compound  space group  system  method  remark  result  measured
Mg5Bi  -  (10-10) film, about 8 Å thick ({11-20} on the underlying hexagonal axes)  HSE06  -  vacuum work function 3.4 eV  -
CuLaSrTe₃  P2₁/m, No. 11  (010) face, slab thickness = 6.6 Å  WC  -  IP 4.2 eV  -
GaMnNiRu  F4̄3m, No. 216  -  MACE-MPA-0 (machine-learned potential)  -  compression modulus 179 GPa  -
Ta4Pt4Al3In  P-43m  -  PBEsol  -  birefringence Δn (n_e − n_o) 0.000  -
N₂Ti₄Zr  R3̄m, No. 166  neutral vacancy on the Zr sublattice, 28-site supercell, all Δμ = 0 relative to the elemental phases  r²SCAN  doubtful: the cell, or its vacuum, may be too small for this result  defect formation energy 1.1 eV  -
ordered In₀.₈Ga₀.₂As₀.₂Sb₀.₈  Imm2, No. 44  (010) face, slab thickness = 9.0 Å  BEEF-vdW  doubtful: it includes the strain energy of another functional's geometry  surface formation energy 0.4 J/m^2  -
ordered Ga₀.₆Al₀.₄P₀.₈Sb₀.₂  Cm, No. 8  Mg replacing Al (next to 4 P), substitution level 1/6  SCAN+rVV10  doubtful: it includes the strain energy of another functional's geometry  substitutional energy 0.5 eV  -
Sc6In2O  Fm-3m  -  r2SCAN+D3(BJ)  -  DOS near E_F (about ±0.2 eV) 1.087 states/eV per atom  -
SrMgPtGa2  Imm2  (100) surface, 4.4 Å film  rev-vdW-DF2  -  vacuum work function 2.9 eV  -
strontium pyrotantalate  C2/m, No. 12  -  SevenNet-l3i5 (machine-learned potential)  -  atomic volume 18 Å^3/atom  Sr2Ta2O7 (Cmc21): volume = 13.84 Å³/atom (diffraction)
C₆TaV₅  C2/m, No. 12  (010) face, slab thickness = 4.4 Å  PBEsol  -  vacuum work function 4.5 eV  -
NbCr  Pm-3m  -  r²SCAN  -  atomic volume 15 Å^3/atom  -
Ag₃BrSe₃Te  R3m, No. 160  As replacing Se, substitution level 1/12  TM  doubtful: it includes the strain energy of another functional's geometry  substitutional energy 0.9 eV  -
ScHfCo2  P4/mmm  (110) surface, 4.4 Å film  PBEsol+DMFT  -  max. long-lived d moment (PM state) 0.208 Bohr magnetons; maximum instantaneous local moment of a d shell 1.433 Bohr magnetons; quasiparticle mass renormalization 1.289  -
neptunium(III) iodide  P6₃/m, No. 176  -  PET-OMat-S (machine-learned potential)  not the ground state  formation energy per atom -1.0 eV atom⁻¹  NpI3 (Cmcm): formation enthalpy = -120 kcal/mol (298 K)
Al₂LaO₆Sr  P4/mmm, No. 123  -  PBEsol  -  atomic volume 11 Å^3/atom  -
SbTi₃  I4/mmm, No. 139  neutral O interstitial defect, supercell size: 36 atoms  HSE06  -  DOS near E_F (about ±0.4 eV) 0.591 states/eV per atom; spin polarisation in the vicinity of the Fermi level 11.26 %; total spin magnetic moment of the cell 6.616 Bohr magnetons; highest spin moment of any atom 1.117 Bohr magnetons  -
Rb4Mg4Bi3As  I4mm  -  PBEsol  -  conduction-band effective mass 0.07 m₀  -
Al₇Rh₂Ru₅  P2/m, No. 10  Sn replacing Al (site 3 of 4), substitution level 1/14  r2SCAN+rVV10  -  DOS near E_F (about ±0.4 eV) 0.526 states/eV per atom  -
GeHf₂O₈Ti  P2/m, No. 10  neutral F interstitial defect, supercell size: 24 atoms  WC  -  total spin magnetic moment of the cell 1 Bohr magnetons; highest spin moment of any atom 0.311 Bohr magnetons  -
Pt2NiCu9  P-3m1  (0001) surface, 18.8 Å film  EAM (force field)  -  surface formation energy 2.1 J/m^2  -
GeSi₇Sn₄  P1, No. 1  -  r²SCAN  doubtful: the average over energy may be far from the value at the Fermi level itself, and can even change the other way  DOS near E_F (about ±0.4 eV) 0.064 states/eV per atom  -
Pd6Ag2B  Fm-3m  (111) surface, 18.5 Å film  WC  -  vacuum work function 4.9 eV  -
Ca₂MgN₄W  Pmn2₁, No. 31  (110) face, slab thickness = 9.5 Å  PBEsol  -  surface formation energy 0.8 J/m^2  -
cadmium diarsenide  Pna2₁, No. 33  (110) face, slab thickness = 9.9 Å  PBEsol+D3(BJ)  -  IP 4.6 eV  -
MnO₈SbSn₂  Cmmm, No. 65  -  HSE06  -  DOS near E_F (about ±0.4 eV) 0.000 states/eV per atom; highest spin moment of any atom 3.520 Bohr magnetons  -
HfZrS2Se2  Cm  sheet, 1 layer  r2SCAN+D3(BJ)  -  electron affinity χ 5.1 eV  -
AlN₅Sc₂Y₂  C2/m, No. 12  (110) face, slab thickness = 12.1 Å  WC  -  electron affinity χ 1.7 eV  -
ordered Cs₁.₅Rb₀.₅CdPb  Pm, No. 6  -  HSE06  -  cell length a 7.396 Å; b 7.068 Å; cell parameter along the c axis 7.657 Å  -
C₄Ga₄Mn₂MoTa₅  P3m1, No. 156  intermediate defect pair  PBEsol+DMFT  -  max. long-lived d moment (PM state) 0.900 Bohr magnetons; maximum instantaneous local moment of a d shell 2.082 Bohr magnetons  -
Ir₂RuTi₄  P1̄, No. 2  -  PET-OMat-S (machine-learned potential)  -  compression modulus 195 GPa  -
Ag₆InSb  Pmm2, No. 25  neutral Ag antisite on the In site, supercell size: 32 atoms  r²SCAN  -  DOS near E_F (about ±0.4 eV) 0.270 states/eV per atom  -